Simulation summary

At the PBEsol level, B2 MgAg (Pm-3m) (at 10 GPa) (remark: without LO-TO splitting) shows a maximum zone-center phonon frequency (no LO-TO splitting) of 254 cm^-1.
At the PBE level, cubic BAs (F-43m) (at 3 GPa) (remark: without LO-TO splitting) shows a maximum zone-center phonon frequency (no LO-TO splitting) of 694 cm^-1. In experiments on BAs (zinc blende, F-43m) at ambient pressure, the highest zone-centre phonon is 698 cm⁻¹ (single crystal, 294 K, Raman spectroscopy).
At the PET-OMAD-S (machine-learned potential) level, tetragonal OsO2 (osmium oxide) (P42/mnm) (under biaxial strain of +3% in the (001) plane, other dimensions fixed) (remark: without LO-TO splitting) shows a maximum zone-center phonon frequency (no LO-TO splitting) of 626 cm^-1. In the lab, unstrained OsO2 (rutile, P42/mnm) shows a highest zone-centre phonon of 727 cm⁻¹ (B2g, highest of Raman-active modes only, Raman scattering).
According to PBEsol, GaBAs2 (P-4m2) (remark: without LO-TO splitting) has a maximum zone-center phonon frequency (no LO-TO splitting) of 607 cm^-1.